## BVO₄ (space group I4̄), -0.8% uniaxial strain parallel to [110]
PBEsol results
V/N: 15 Å3/atom

## PbBiO3 (space group Pm-3m)
SevenNet-l3i5 (machine-learned potential) results
V/N: 17 Å3/atom

## SrCd₂As₂ (space group P3̄m1), +2% uniaxial strain parallel to [11̄00]
optB88-vdW results
V/N: 27 Å3/atom

## MgZn2O3 (space group P63mc)
BLYP results
V/N: 13 Å3/atom

## In3Ga2P4As (space group R3m), at 8 GPa
PBE+D3 results
V/N: 22 Å3/atom

## Sn5Se4Te (space group C2/m)
PET-OMat-S (machine-learned potential) results
V/N: 29 Å3/atom

## Ag3PS4 (space group Pmn21)
r2SCAN results
V/N: 21 Å3/atom
experiment: volume 21.32 Å³/atom (diffraction)

## TaNb₅N₆ (space group R32), at 3 GPa
PBE results
V/N: 11 Å3/atom

## TiNbRu₄IrAl₃ (space group Amm2)
r2SCAN results
V/N: 14 Å3/atom

## CoNi2Cu (space group I-4m2)
PBEsol results
V/N: 11 Å3/atom

## cubic perovskite BaNbO₃, +0.75% uniaxial strain parallel to [110]
PBE results
V/N: 14 Å3/atom
experiment: unstrained BaNbO3 (Pm-3m): volume 13.18 Å³/atom (diffraction)

## C₃Hf₃N₈ (space group Imm2)
PBE results
V/N: 10 Å3/atom

## TiSiC₂ (space group R3m)
PBEsol results
V/N: 12 Å3/atom

## Mg₅ZnO₆ (space group C2/m), -2.4% uniaxial strain parallel to [100]
PBEsol results
V/N: 9 Å3/atom

## δ-niobium(III) nitride
PET-OMAD-S (machine-learned potential) results
V/N: 10 Å3/atom
experiment: volume 10.47 Å³/atom (diffraction)

## Pb₂GeSn (space group P3m1)
r2SCAN results
V/N: 35 Å3/atom

## β-Fe₂PO₅, +0.5% uniaxial strain parallel to [110]
r2SCAN results
V/N: 11 Å3/atom
experiment: unstrained Fe2PO5 (I41/amd): volume 11.08 Å³/atom (293 K, diffraction)

## SrCaTi₂O₆ (space group I4̄2m), (001) in-plane biaxial strain of -3.6%
MACE-MPA-0 (machine-learned potential) results
V/N: 11 Å3/atom

## NaLiGe₂Ta₂O₁₀ (space group C2), at 2 GPa
PBEsol results
V/N: 12 Å3/atom

## Ga₄TeSe₃ (space group P3m1), +1.2% uniaxial strain parallel to [112̄0]
vdW-DF-cx results
V/N: 27 Å3/atom

## TiTaMo₂ (space group P4/mmm)
PET-OMAD-S (machine-learned potential) results
V/N: 16 Å3/atom

## elemental antimony (space group Fm3̄m)
PET-MAD-S 1.6 (machine-learned potential) results
V/N: 27 Å3/atom
experiment: volume 24.49 Å³/atom (diffraction)

## RhNiAl₂ (space group C2/m)
PET-OMat-S (machine-learned potential) results
V/N: 13 Å3/atom

## GeSiO₄ (space group C2), at 6 GPa
PET-OMat-S (machine-learned potential) results
V/N: 13 Å3/atom

## Sc₂GaN₃ (space group C2/m), -1% uniaxial strain parallel to [100]
PET-MAD-S 1.6 (machine-learned potential) results
V/N: 11 Å3/atom

## InScAsI (space group P6̄m2)
vdW-DF-C09 results
V/N: 31 Å3/atom

## nickel disilicide (space group Fm3̄m), (001) in-plane biaxial strain of +1.2%
PBE results
V/N: 14 Å3/atom
experiment: unstrained NiSi2 (Fm-3m): volume 13.17 Å³/atom (diffraction)

## Ru₄CSi₃ (space group R3)
PBEsol results
V/N: 12 Å3/atom

## SnGe₂SiO₈ (space group Imm2), at 4 GPa
PET-OMat-S (machine-learned potential) results
V/N: 10 Å3/atom

## Ni₇Si₄ (space group P6̄m2)
WC results
V/N: 11 Å3/atom

## elemental selenium (space group P3₁21)
r2SCAN+D3(BJ)-ATM results
remark: doubtful: it relaxed to a cell whose proportions differ from the given one's by over 8%
V/N: 27 Å3/atom
experiment: volume 27.26 Å³/atom (diffraction)

## InAl₇P₅As₃ (space group Cm)
vdW-DF-C09 results
V/N: 22 Å3/atom